1. Ti3WCo2 (P4/mmm): EAM (force field) volume 15 Å³/atom
2. BeZnSe2 (Pmn2_1): PBEsol volume 19 Å³/atom
3. MgSc3In (Cmcm): PBEsol volume 22 Å³/atom
4. FeCo3B2 (Fmm2): MACE-MPA-0 (machine-learned potential) volume 9 Å³/atom
5. W2SnS4Se2 (Cm): PET-MAD-S 1.6+D3(BJ) (machine-learned potential) volume 21 Å³/atom
6. Hf5Rh4Cu (P4/mmm): r2SCAN volume 17 Å³/atom
7. La4N2SSe2 (C2/m): PBEsol volume 23 Å³/atom
8. HfTiZr4N2 (C2/m): SevenNet-l3i5 (machine-learned potential) volume 18 Å³/atom
9. C54 TiGe2 (Fddd): r2SCAN volume 16 Å³/atom; vs experiment: volume 15.97 Å³/atom (diffraction)
10. La6InPb2 (P-62m): HSE06 volume 35 Å³/atom
11. Ti6TlSnC2 (Fm-3m): HSEsol volume 15 Å³/atom
12. Sr2SeI2 (C2/m): r2SCAN+D3(BJ) volume 39 Å³/atom
13. Rh3Al (Pmmn): r2SCAN volume 14 Å³/atom
14. LaRhNP (P4/nmm): PET-MAD-S 1.6 (machine-learned potential) volume 16 Å³/atom
15. MgScGa (P6_3/mmc): MACE-MPA-0 (machine-learned potential) volume 19 Å³/atom
16. ordered AlP0.5As0.5 (P4/mmm): MACE-MPA-0 (machine-learned potential) volume 17 Å³/atom
17. HfZr3NbN5 (I4mm): PBEsol volume 11 Å³/atom
18. ordered Sn0.25Si0.75O2 (P3): PBEsol volume 18 Å³/atom
19. ordered Cs0.5Rb0.5Na2P (Pmm2): r2SCAN volume 31 Å³/atom
20. NaN3 (R-3m): HSE06 volume 15 Å³/atom
21. ordered HfSi0.5Ge0.5O4 (I-4m2): OFR2 volume 11 Å³/atom
22. BiSbSTeSe (Cm): PET-OMat-S+D3(BJ) (machine-learned potential) volume 29 Å³/atom
23. MnFeZnAl (Pmmm): PET-OMat-S (machine-learned potential) volume 13 Å³/atom
24. Ta2CSeS (P2/m): rVV10 volume 17 Å³/atom